According to GW (G0W0 from PBE), HfMoO5 [Pm, monoclinic] has a theoretical smallest direct gap of 2.302 eV.
According to r2SCAN, AlGaSb2 [R3m, rhombohedral] has a theoretical smallest direct gap of 0.691 eV.
According to r2SCAN, MgO4Zn3 [P3m1, trigonal] (-2% [0001] uniaxial strain) has a theoretical smallest direct gap of 1.702 eV. In experiments on MgO4Zn3 (alloy, P63mc), the band gap is 3.83 eV (film, optical absorption).
At the HSE06@PBE level, MgS2Sn [I4mm, tetragonal] shows a theoretical smallest direct gap of 1.847 eV.